{"formula": "Ruddlesden–Popper LiLaTiO₄", "xc": "hybrid DFT (HSE06)", "mean atomic volume [A^3/atom]": 12.2, "experimental value": "volume 12.28 Å³/atom (diffraction)"}
{"formula": "Y₂Hf₂O₇ pyrochlore", "xc": "an estimate of Ce³⁺'s light (PBEsol ΔSCF and a learned potential's force constants)", "estimated Stokes shift of the Ce³⁺ emission [eV]": 0.21, "estimated FWHM of each of the two Ce³⁺ emission bands at 300 K [meV]": 193}
{"formula": "La₃Al₂O₇", "sg": "I4/mmm", "xc": "DFT (r2SCAN)", "magnetic moment [μ_B/atom]": 0.00}
{"formula": "Hf₂Co₃Ni₄", "sg": "C2/m", "xc": "DFT (r2SCAN)", "ΔE_f [eV/atom]": -0.35}
{"formula": "MoSi", "sg": "P4/nmm", "xc": "DFT (PBEsol)", "ΔE_f [eV/atom]": -0.47}
{"formula": "Rb₂HfF₆", "sg": "P3̄m1", "xc": "DFT (r2SCAN)", "electronic dielectric permittivity ε_el (r2SCAN meta-GGA)": 2.13}
{"formula": "Hf₃CuN", "sg": "Cmcm", "case": "(130) face", "xc": "DFT (r2SCAN)", "E_vac − E_F [eV]": 3.89}
{"formula": "Mg₂Zr", "sg": "C2/m", "xc": "DFT (r2SCAN)", "incompressibility [GPa]": 56}
{"formula": "Y₃SnN₂", "sg": "P6₃/mmc", "case": "(101̄2) face", "xc": "DFT (r2SCAN)", "surface energy per unit area [J/m2]": 1.27}
{"formula": "Y6C2N", "sg": "C2/m", "case": "(20-1) surface", "xc": "DFT (r2SCAN)", "E_vac − E_F [eV]": 4.06}
{"formula": "Ta₃S₂", "sg": "Aem2", "xc": "r2SCAN+rVV10", "incompressibility [GPa]": 137}
{"formula": "Sc₂WC₂", "sg": "C2/c", "xc": "DFT (r2SCAN)", "ΔE_f [eV/atom]": -0.57}
{"formula": "Ruddlesden-Popper Sr₂HfO₄", "case": "(101) face", "xc": "r2SCAN+rVV10", "ionization potential [eV]": 3.87}
{"formula": "potarite (PdHg)", "sg": "P4/mmm", "xc": "DFT-LDA", "calculated density [g/cc]": 15.51, "decomposition energy ΔE_d (compound minus competing phases) [meV atom⁻¹]": -38, "density of states at the Fermi level [per eV per atom]": 0.24, "experimental value": "density 14.88 g/cm³ (potarite)"}
{"formula": "AgIn5Te8", "sg": "P-42m", "xc": "r2SCAN+rVV10", "magnetic moment [μ_B/atom]": 0.00}
{"formula": "NaSmTe₂", "sg": "R3̄m", "xc": "r2SCAN+rVV10", "ΔE_f [eV/atom]": -1.58}
{"formula": "MnCoGe", "sg": "Pnma", "xc": "DFT (r2SCAN)", "incompressibility [GPa]": 152}
{"formula": "ZnBeO2", "sg": "Pna21", "xc": "r2SCAN+rVV10, averaged at 300 K", "direction-averaged hole mass [mₑ]": 2.32}
{"formula": "Sc₂RhGa", "sg": "Fm3̄m", "case": "(311) face", "xc": "r2SCAN+rVV10", "E_vac − E_F [eV]": 3.52}
{"formula": "MgCd₂Te₂S", "sg": "Cmc2₁", "xc": "hybrid DFT (HSE06)", "calculated energy gap [eV]": 2.31}
{"formula": "Ba₃SrSn₂O₆", "sg": "P3̄m1", "xc": "HSE06 with spin-orbit coupling where it matters, over all directions", "CBM effective mass [mₑ]": 0.62}
{"formula": "Y3PTe3", "sg": "P21/m", "case": "(001) surface", "xc": "RPBE", "ΔE_H (RPBE) [eV]": 0.61, "RPBE adsorption energy of OH [eV]": 0.05, "H adsorption energy minus OH adsorption energy (RPBE) [eV]": 0.56}
{"formula": "Ta₅W", "sg": "C2/m", "case": "(112̄) face", "xc": "DFT (r2SCAN)", "surface energy per unit area [J/m2]": 2.71}
{"formula": "Ca₂MgBi₂", "sg": "Cmc2₁", "xc": "r2SCAN+rVV10", "mean atomic volume [A^3/atom]": 31.0}